DFT results

HSE03 run on LaSi2TaO8 (I-4m2, tetragonal), under 5 GPa pressure finished: theoretical electronic band gap = 4.47 eV
HSE06@PBE run on Rh2O3 (R-3c), +1.6% biaxial strain in the (0001) plane finished: theoretical electronic band gap = 1.81 eV; vs experiment: unstrained Rh2O3 (Rh2O3-I, corundum, R-3c): optical gap 1.22 eV (indirect, weak transition near 830 nm, reflectance)
PBEsol run on B3NP2 (P3m1, trigonal), [11-20] axis strained uniaxially by -0.75% finished: theoretical electronic band gap = 0.34 eV
r2SCAN run on Mg2CuZnO4 (P4/mmm, tetragonal) finished: theoretical electronic band gap = 0.00 eV
HSE03 run on GaAlNAs (P3m1) finished: theoretical electronic band gap = 0.00 eV
PBE run on ZrSi2O6 (C2), +3.6% uniaxial strain along [010], other dimensions held finished: theoretical electronic band gap = 5.26 eV
HSE06@PBE run on silicon(IV) oxide (SiO2) (Ama2, orthorhombic), biaxially strained by -1% in the (100) plane finished: theoretical electronic band gap = 7.54 eV; vs experiment: unstrained SiO2 (quartz, P3121): band gap 9.0 eV (approximate)
PBEsol run on Pd2Au3Cu2Si3 (P2/m, monoclinic), under uniaxial strain of +1.6% in the [010] direction, other dimensions fixed finished: theoretical electronic band gap = 0.00 eV
GFN1-xTB (tight binding) run on boron nitride (BN) (P-6m2, hexagonal), +3% (0001) biaxial strain, out-of-plane dimension fixed finished: theoretical electronic band gap = 3.75 eV; vs experiment: unstrained BN (P-6m2): optical gap 6.04 eV (deep-UV cryogenic micro-photoluminescence of the exciton)
r2SCAN run on Hf2Sb2TeSe (P21/m, monoclinic), under 3 GPa pressure finished: theoretical electronic band gap = 0.00 eV
HSE06@PBE run on Sb4Se3Te3, two-dimensional structure, under an in-plane biaxial strain of +4.5% finished: theoretical electronic band gap = 0.85 eV
WC run on β-dimolybdenum nitride, biaxially strained by +2% in the (001) plane finished: theoretical electronic band gap = 0.00 eV; vs experiment: unstrained Mo2N (phase not stated): band gap 0 eV (a metal, no gap)
PBEsol run on GeTiO3 (P4mm) finished: theoretical electronic band gap = 1.49 eV
HSE06 run on Bi2SbTe3 (P3m1, trigonal) (remark: doubtful: the gap is so narrow that the bands may be crossed or inverted) finished: theoretical electronic band gap = 0.06 eV
PBE0@PBE run on InGa3P4 (P3m1, trigonal) finished: theoretical electronic band gap = 2.10 eV
PBE run on TiNbS4 (Cmmm, orthorhombic) finished: theoretical electronic band gap = 0.00 eV